{"formula": "Cs4Cd2SeS3", "sg": "Cm", "xc": "DFT-PBEsol", "volume [Å³ per atom]": 34.6}
{"formula": "Na2LiAg2AuC6", "sg": "C2", "xc": "DFT-HSE06", "volume [Å³ per atom]": 20.3}
{"formula": "chalcopyrite zinc silicon diarsenide", "sg": "I-42d", "xc": "DFT-PBEsol", "volume [Å³ per atom]": 21.4}
{"formula": "ilmenite nickel titanium trioxide", "sg": "R-3", "case": "under uniaxial strain of -1.5% in the [0001] direction", "xc": "B3LYP", "remark": "not the ground state", "volume [Å³ per atom]": 10.2, "experimental value": "unstrained NiTiO3 (R-3): volume = 10.08 Å³/atom (diffraction)"}
{"formula": "ordered In0.5Al0.5Sb", "sg": "R3m", "case": "-1.5% biaxial strain parallel to (0001)", "xc": "PET-OMAD-S (machine-learned potential)", "volume [Å³ per atom]": 31.1}
{"formula": "GeSiC", "sg": "Imm2", "case": "under uniaxial strain of +1.5% in the [100] direction", "xc": "PET-OMAD-S (machine-learned potential)", "volume [Å³ per atom]": 14.2}
{"formula": "GaAlInB2N5", "sg": "Cm", "case": "-0.8% biaxial strain in the (001) plane", "xc": "PET-OMat-S (machine-learned potential)", "volume [Å³ per atom]": 9.5}
{"formula": "Rb2PdCl3Br", "sg": "Amm2", "xc": "DFT-HSE06", "volume [Å³ per atom]": 35.0}
{"formula": "ordered Cd0.5Hg0.5S", "sg": "P3m1", "case": "+1.2% biaxial strain parallel to (0001)", "xc": "PET-OMat-S (machine-learned potential)", "volume [Å³ per atom]": 27.0}
{"formula": "Sr2CaAg3", "sg": "P4/mmm", "xc": "revTPSS", "volume [Å³ per atom]": 27.7}
{"formula": "Cd5Se4Te", "sg": "R3m", "xc": "DFT-PBEsol", "volume [Å³ per atom]": 29.3}
{"formula": "Tl2ThSnS4", "sg": "P2/m", "xc": "r2SCAN+SOC", "volume [Å³ per atom]": 28.1}
{"formula": "ScNi", "sg": "Pm-3m", "xc": "DFT-HSE06", "volume [Å³ per atom]": 15.7, "experimental value": "volume = 15.94 Å³/atom (diffraction)"}
{"formula": "ordered Mg0.25Zn0.75Te", "sg": "R3m", "xc": "r2SCAN+D3(BJ)", "volume [Å³ per atom]": 29.3}
{"formula": "SnTe3", "sg": "P4/mmm", "xc": "DFT (LDA)", "volume [Å³ per atom]": 31.0}
{"formula": "YSc2S3", "sg": "P-3m1", "xc": "PET-OMat-S (machine-learned potential)", "volume [Å³ per atom]": 18.9}
{"formula": "B2 PdAl", "sg": "Pm-3m", "xc": "DFT-r2SCAN", "volume [Å³ per atom]": 14.2}
{"formula": "NaPbH", "sg": "P2_1/m", "xc": "AM05", "volume [Å³ per atom]": 22.9}
{"formula": "BaSr2CaSe4", "sg": "Cmmm", "xc": "DFT-r2SCAN", "volume [Å³ per atom]": 31.0}
{"formula": "Hf2CN4", "sg": "P-3m1", "xc": "DFT-PBEsol", "volume [Å³ per atom]": 12.2}
{"formula": "Ta6O", "sg": "C2/m", "xc": "MACE-MPA-0 (machine-learned potential)", "volume [Å³ per atom]": 16.7}
{"formula": "ScRhPtSn", "sg": "I-4m2", "xc": "DFT-HSE06", "volume [Å³ per atom]": 16.7}
{"formula": "KMgCuSe2", "sg": "P2/c", "case": "at 4 GPa", "xc": "PET-OMat-S (machine-learned potential)", "volume [Å³ per atom]": 23.1}
{"formula": "Pb4SnS4Se", "sg": "R-3m", "xc": "DFT-r2SCAN", "volume [Å³ per atom]": 26.8}